Simulation summary

* GdYP2 [R-3m]: PBE density 5.525 g/cm3, average nearest-neighbor distance ⟨dNN⟩ 2.846 Å, unit-cell edge length a 4.031 Å, cell length c 19.75 Å, average of the 6 shortest interatomic distances from the P site 2.850 Å
* Al4AsP3 [P-43m], +1.5% biaxial strain in the (111) plane, other dimensions held: GFN1-xTB (tight binding) strain energy Es 4.822 meV per atom, mean biaxial stress (tension positive) 2.261 GPa
* tetragonal perovskite lead titanium oxide, biaxially strained by -1% in the (001) plane: r²SCANh calculated band gap Eg 3.1 eV
* GeNbSi3W [Amm2, no. 38], biaxially strained by +3.6% in the (100) plane: PBE volume per atom 16 Å^3/atom
* ScTaO4 (scandium tantalate) [I41md, no. 109]: SevenNet-0 (machine-learned potential) volume per atom 12 Å^3/atom
* C2Cr3Mn3Zn2 [P4mm, no. 99]: MACE-MPA-0 (machine-learned potential) lowest zone-center optical phonon frequency (negative if imaginary) 95.23 1/cm
* fcc copper: r2SCAN C44 92.08 GPa, Poisson's ratio (Hill) 0.343, speed of sound (longitudinal, polycrystalline) 5.109 km/s, speed of sound (shear waves, polycrystal) 2.497 km/s, Debye temperature ΘD from the average sound velocity 370.4 K [observed: C44 = 75.6 GPa (cubic, single crystal), Poisson's ratio = 0.35 (annealed), longitudinal speed of sound = 4759 m/s (293 K), transverse speed of sound = 2260 m/s (mean value), Debye temperature = 315 K (3-layer polytype, calorimetric, fitted where Cm = half of 3R)]
* CNi4Y [P6/mmm, no. 191]: PBE volume per atom 12 Å^3/atom
* Ba4FeNiO8 [Pc]: r²SCAN+rVV10 magnetic moment per atom 0.4 μ_B/atom
* ordered PbZr0.5Ti0.5O3 [P4mm, no. 99], biaxially strained by -2% in the (100) plane: rev-vdW-DF2 volume per atom 14 Å^3/atom
* NbAlB4 [Pmmm], +2.4% biaxial strain in the (100) plane: LDA density of states within about 0.2 eV of the Fermi energy 0.227 states/eV per atom
* ordered Sn0.5Ge0.5S [Pmn21, no. 31]: LDA calculated smallest direct gap 1.084 eV
* O6PbSrTi2 [P4/mmm, no. 123], at p = 5 GPa: r2SCAN directionally averaged hole effective mass (harmonic mean) 0.498 m0
* Ca5Ge3H [I4/mcm], +6.75% shear strain between [100] and [001]: PBE+D3(BJ) strain energy Es 11.32 meV per atom, τ_shear 2.365 GPa
* CdGa2O6Sn [P-3m1, no. 164]: r²SCAN+D3(BJ) formation energy -1.8 eV per atom
* ordered Ba1.5Sr0.5SnO4 [Amm2, no. 38]: r2SCAN formation energy -2.6 eV per atom
* Ag2In [Pmm2, no. 25], (100) biaxial strain, ε∥ = +2.4%, ε⊥ = 0: PBE calculated band gap Eg 0.0 eV
* GaPt8SbSc2 [R3m, no. 160]: PBE volume per atom 18 Å^3/atom
* Br6Cs2PbZn [Pmm2, no. 25], at p = 2 GPa: BLYP+D3 calculated band gap Eg 1.5 eV
* ordered PtGe0.5Si0.5 [Pmn21, no. 31], biaxially strained by +1% in the (010) plane: PBE unit-cell edge length a 3.689 Å, b 5.733 Å, cell length c 6.154 Å, density 12.53 g/cm3, average nearest-neighbor distance ⟨dNN⟩ 2.479 Å, shortest bond length from Ge to its first coordination sphere 2.517 Å
* ordered YIn0.5Ga0.5O3 [P-6m2, no. 187]: PBE unit-cell edge length a 3.629 Å, cell length c 11.97 Å, density 5.575 g/cm3, average nearest-neighbor distance ⟨dNN⟩ 2.083 Å, shortest bond length from O to its first coordination sphere 1.879 Å, maximum distance from O to its first-shell neighbors 2.322 Å
* L12 Co3Ta, biaxially strained by -1.5% in the (111) plane: PBE density of states within about 0.2 eV of the Fermi energy 0.866 states/eV per atom, mean magnitude of the group velocity on the Fermi surface 2.736 10⁵ m/s
* Al3As2P [P3m1, no. 156]: GFN1-xTB (tight binding) Hill shear modulus 31.05 GPa, Hill Young's modulus EH 80.90 GPa, C11 117.9 GPa, C12 47.86 GPa, C13 39.34 GPa, C33 125.9 GPa
* ordered Sc0.6Ga0.4N [C2/m, no. 12]: PET-OMAD-S (machine-learned potential) Hill shear modulus 130.8 GPa, Hill Young's modulus EH 325.1 GPa
* Ag2LiTl [I4/mmm, no. 139]: PBE density 9.239 g/cm3, average nearest-neighbor distance ⟨dNN⟩ 2.997 Å, unit-cell edge length a 4.274 Å, cell length c 8.402 Å, average of the 12 shortest interatomic distances from the Ag site 3.005 Å
* NaScF4 (sodium scandium tetrafluoride) [P-6, no. 174], (11-20) biaxial strain, ε∥ = +2%, ε⊥ = 0: r2SCAN (remark: doubtful) conduction-band effective mass 7.87 m0
* CN2Nb2Ti [I4mm, no. 107]: r2SCAN calculated band gap Eg 0.0 eV
* VMoNbO6 [Cm]: PBE formation energy -2.2 eV per atom
* rock-salt potassium chloride: PBE (remark: without LO-TO splitting) highest Γ-point phonon frequency 129 1/cm [observed: highest zone-centre phonon = 145.4 cm⁻¹]
* CoPt [Pm-3m]: PBE volume per atom 14 Å^3/atom [observed: CoPt (P4/mmm): volume = 13.34 Å³/atom (diffraction)]
* LaO3Sb [P21/m, no. 11]: PBE (remark: without LO-TO splitting) highest Γ-point phonon frequency 636 1/cm
* ZnGa6SiN8 [Pm], at 9 GPa: PBEsol maximum distance from N to its first-shell neighbors 2.057 Å, volumetric strain -4.194 %